Calculated properties

CaLaIrZn (Amm2, #38), -2.25% [001] uniaxial strain, lateral dimensions fixed
functional: TM
calculated band gap: 0.00 eV

C12H12S4 (P2_1/c, #14), at a pressure of 2 GPa
functional: r²SCAN+D4
calculated band gap: 1.37 eV

ZrPd2Ga (P6_3/mmc, #194)
functional: GGA-PBEsol
calculated band gap: 0.00 eV

tetragonal LaVO4 (I4_1/amd, #141), +0.75% equibiaxial strain in (001)
functional: HSE
calculated band gap: 4.68 eV
expt.: LaVO4 (P21/c): optical gap 3.4 eV (roughly, from a Tauc plot that assumes an indirect gap, at room temperature, by diffuse reflectance, on a polycrystal)